wurtzite GaN (space group P63mc), V substituting for Ga, 1 in 24
functional: hybrid DFT (HSE06)
remark: doubtful
computed widest band gap in the vicinity of the Fermi level: 2.281 eV
measured: undoped GaN (P63mc): band gap = 3.34 eV

Cd1 Mg4 Te5 (space group #8)
functional: hybrid DFT (HSE06)
computed widest band gap in the vicinity of the Fermi level: 2.534 eV
computed gap between the highest occupied and lowest unoccupied levels: 2.534 eV

ilmenite-type calcium tin oxide, Gd$_\text{Ca}$ center, x_Gd = 25%
functional: DFT (r2SCAN)
computed widest band gap in the vicinity of the Fermi level: 3.285 eV
computed gap between the highest occupied and lowest unoccupied levels: 0.000 eV
measured: undoped CaSnO3 (R-3): band gap = 4.4 eV (powder, optical absorption)

At1 Ba1 H2 (space group #8)
functional: DFT (r2SCAN)
computed widest band gap in the vicinity of the Fermi level: 3.442 eV
computed gap between the highest occupied and lowest unoccupied levels: 3.442 eV